formula  space group  case  method  remark  computed band gap [eV]  experiment
ilmenite magnesium metastannate  -  -  HSE  -  4.48  MgSnO3 (phase not stated): optical gap 3.38 eV (film, direct allowed, spray-deposited from 1:1 Mg:Sn solution, annealed at 500 C, Tauc plot)
rhombohedral Mo₂VTiO₆  R3  -  HSE  doubtful  1.01  -
rhombohedral Ga₄BAs₅  R3m  [112̄0] axis strained uniaxially by +0.5%  r2SCAN+D4  -  0.21  -
monoclinic GaAlSc₂N₄  C2/m  +2.4% biaxial strain parallel to (001)  HSE  -  2.31  -
CO2  Pa-3  at 4 GPa  HSE06+D3  -  8.95  -
Cu3VSe3Te  R3m  -  HSE  -  1.56  -
monoclinic Rb₄HClBr₂  P2/m  -  PBEsol+D3(BJ)  -  3.40  -
rhombohedral Rb₂I₂Br₃Cl  R3m  -  HISS  -  3.24  -
orthorhombic Be₃HgS₂Se₂  Pmm2  -1.6% biaxial strain parallel to (001)  GW (G0W0 from PBE)  -  2.30  -
rhombohedral yttrium scandate (YScO₃)  R3c  -  evGW0@PBEsol  -  6.74  YScO3 (amorphous): band gap 6.0 eV (film)
PbHg4S4Se  R3m  on the lattice of CdHg4S4Se  TPSSh  -  0.63  -
Pb4CdSTe4  R3m  +1.2% shear strain between [11-20] and [1-100]  HSE12s+SOC  -  0.49  -
monoclinic vanadium tetraphosphide (VP₄)  C2/c  -2.4% biaxial strain parallel to (100)  r2SCAN+rVV10  -  0.00  -
monoclinic VHfS₂Se₂  C2/m  -  rVV10  -  0.00  -
Mg3CdS4  Cmmm  -  DFT-LDA  -  1.37  -
rhombohedral SrGeCl  R3̄m  -  M11-L  -  0.00  -
rhombohedral Pb₂Sn₅Si₃  R3m  -  HSE  -  0.00  -
tetragonal SnAgBaNaS₄  I4̄  -  r2SCAN+D3(BJ)  -  1.66  -
rhombohedral Bi₂HfBa  R3̄m  +2% equibiaxial strain in (0001), other strain components zero  GGA-PBEsol  -  0.00  -
D019 Ti3In  P63/mmc  -  r2SCAN-L  -  0.00  -
cubic InCoTi₂  F4̄3m  -  PBEsol+SOC  -  0.00  -
orthorhombic In₆P₅Sb  C222  -  HSE  -  0.94  In6P5Sb (alloy, F-43m): band gap 1.03 eV (film, 10 K, fit to optical absorption spectrum)
monoclinic La₃SbBiAs  C2/c  at 2 GPa  HISS+SOC  -  0.00  -
cubic perovskite VRbF₃  -  -  HSE  -  4.14  -
orthorhombic AlInBa₂O₅  Imma  -  DFT-LDA  -  1.75  -
trigonal In₄N₃As  P3m1  -  HSE  -  0.00  -
rhombohedral Ag₂CuSr₃As₃  R32  -3% biaxial strain parallel to (101̄0)  HSE12s  -  0.00  -
cubic RuScNaH₆  F4̄3m  -  DD-RSH-CAM+SOC  -  4.59  -
monoclinic AgAuRb₂Te₂  C2/m  -  PBE0  -  2.82  -
CdZnSi2Sb4  I-4  -  HSE  -  0.99  -
cubic Zr₃As  Pm3̄n  -  r²SCAN  -  0.00  -
monoclinic Mg₄SeTe₃  Pm  -  r2SCANh  -  3.19  -